First-principles data

We ran PBE on Mo2Ru2CN3 [P3m1] and found that its computed VBM–CBM gap is 0.00 eV.
We ran PBEsol on stishovite (O2Si) (under +0.75% shear between [110] and [001]) and found that its mean NN distance is 1.765 Å, its shortest center-to-vertex distance in the Si coordination polyhedron is 1.763 Å and its longest Si bond length in the first coordination shell is 1.814 Å.
We ran PBE0 on Ge3Sn [P-3m1] (biaxial ε_∥ = +1.6%, (0001) plane) (remark: doubtful: the step to a band edge, which was taken from another method's bands, may not hold here) and found that its computed minimum direct energy gap is 0.620 eV.
When AsGa2P [P-4m2] is calculated with PET-OMAD-S (machine-learned potential) (remark: without LO-TO splitting), the top zone-centre optical mode is 352 cm^-1.
When Co2CuAl [P4/mmm] is calculated with PW91 (remark: doubtful: it includes the strain energy of another functional's geometry), the E_form is -0.11 eV atom⁻¹.
When O2Zr [Pbca] is calculated with MACE-MPA-0 (machine-learned potential), the average volume per atom is 13.9 Å3/atom. As measured, O2Zr (P21/c) has a volume of 11.74 Å³/atom (diffraction).
When MoNb [R-3m] is calculated with r²SCAN+SOC, the average DOS within approximately ±0.2 eV of the Fermi level is 0.855 states/eV per atom and the mean Fermi velocity ⟨v_F⟩ is 5.997 10⁵ m/s.
When Ga2TeSe [R3m] is calculated with PBE+D3(BJ), the average volume per atom is 27.2 Å3/atom.
We ran PBE on CGe3 [P-4m2] (uniaxially strained by +2% along [100], zero transverse strain) and found that its mean NN distance is 2.204 Å, its shortest center-to-vertex distance in the C coordination polyhedron is 2.128 Å and its longest C bond length in the first coordination shell is 2.150 Å.
When S6SiZn4 [Cc] is calculated with SevenNet-l3i5 (machine-learned potential), the compression modulus is 46 GPa.
We ran PET-OMat-S+D3(BJ) (machine-learned potential) on S3Se3Sn2Ti [P3m1] and found that its VRH shear modulus G is 20.91 GPa, its Young's modulus E in the Hill approximation is 53.35 GPa, its elastic modulus C11 is 112.2 GPa, its elastic modulus C12 is 38.74 GPa, its elastic modulus C13 is 15.42 GPa and its elastic modulus C33 is 42.72 GPa.
When Ag2TaNbO6 [R3] is calculated with HSE06@PBE, the computed minimum direct energy gap is 3.785 eV.
When As2NiSn [R3m] (uniaxial strain ∥ [11-20]: +1%) is calculated with PBE, the avg. transverse strain ε_T is -0.386 %.
When WMo [R3] (-2.4% biaxial strain in the (10-10) plane) is calculated with MACE-MPA-0 (machine-learned potential), the strain energy per atom is 15.08 meV per atom and the half-trace of the in-plane stress tensor (compression negative) is -7.018 GPa.
We ran PBE on AlGaSb2 [P-4m2] and found that its compression modulus is 47 GPa.
When AgPO3 [Fd-3m] is calculated with PBE (remark: doubtful: the gap is so narrow that the bands may be inverted), the CBM effective mass is 0.29 m₀.
When Mo3NbW2 [Cmm2] (biaxial ε_∥ = -1.5%, (010) plane) is calculated with r²SCAN+rVV10, the average DOS within approximately ±0.2 eV of the Fermi level is 0.454 states/eV per atom.
We ran r2SCAN on WMoO6 [Imma] (+1% uniaxial strain along [010]) and found that its longest Mo bond length in the first coordination shell is 1.913 Å and its avg. transverse strain ε_T is -0.228 %.
We ran MACE-MPA-0 (machine-learned potential) on O9Pb3Ti2Zr [Pm] (remark: without LO-TO splitting) and found that its top zone-centre optical mode is 816 cm^-1.
We ran PBE+U on InNiO6Sr3 [R-3c] and found that its unit-cell parameter a is 9.749 Å and its unit-cell parameter c is 11.28 Å.
When rutile NiF2 [P42/mnm] is calculated with PBE (remark: doubtful; without LO-TO splitting), the top zone-centre optical mode is 402 cm^-1.
When a two-dimensional crystal of S3SeZr2 is calculated with SevenNet-l3i5 (machine-learned potential), the E_form is -1.47 eV atom⁻¹.
When Al2Ge2La [P-3m1] (biaxial ε_∥ = +1.5%, (0001) plane) is calculated with PBE, the average DOS within approximately ±0.2 eV of the Fermi level is 0.355 states/eV per atom, the strain energy per atom is 3.276 meV per atom and the half-trace of the in-plane stress tensor (compression negative) is 1.488 GPa.
We ran PBE on Al2GaInO6 [R3] (biaxial ε_∥ = +2%, (0001) plane) (remark: doubtful) and found that its hole conductivity effective mass (directional harmonic mean) is 1.862 m₀.